Calculated properties

According to PBE, B2 nickel monoaluminide in Pm-3m, no. 221 has an E_form of -0.7 eV atom⁻¹. In the lab, NiAl (Pm-3m) shows a formation enthalpy of -132.6 kJ/mol, or -0.6872 eV/atom (solution calorimetry).

At the rVV10 level, Cl2NbS2 in C2/m, no. 12 shows an E_form of -1.2 eV atom⁻¹.

At the RPBE level, hexagonal lutetium manganite in P63cm, no. 185 shows an E_form of -2.5 eV atom⁻¹.

According to OFR2, 2H-SnS2 in P-3m1 has an E_form of -0.5 eV atom⁻¹. In experiments on it, the formation enthalpy is -167 kJ/mol (298 K).

According to B3LYP, iridium trisilicide in P63mc, no. 186 has an E_form of 0.2 eV atom⁻¹.

According to PBE0, L21 Co2GeMn has an E_form of -0.2 eV atom⁻¹. When it is measured, the formation enthalpy is -127 kJ/mol (give or take 0.031, at 298 K, by direct synthesis calorimetry).

At the r2SCAN0 level, CaFeSi2O6 in C2/c shows an E_form of -3.0 eV atom⁻¹. Experimentally, it has a formation enthalpy of -2838.8 kJ/mol, or -2.9422 eV/atom (hedenbergite, 298.15 K).

According to PBEsol, orthorhombic barium iodide in Pnma, no. 62 has an E_form of -1.8 eV atom⁻¹. Experimentally, it has a formation enthalpy of -605 kJ/mol, or -2.09 eV/atom (298 K).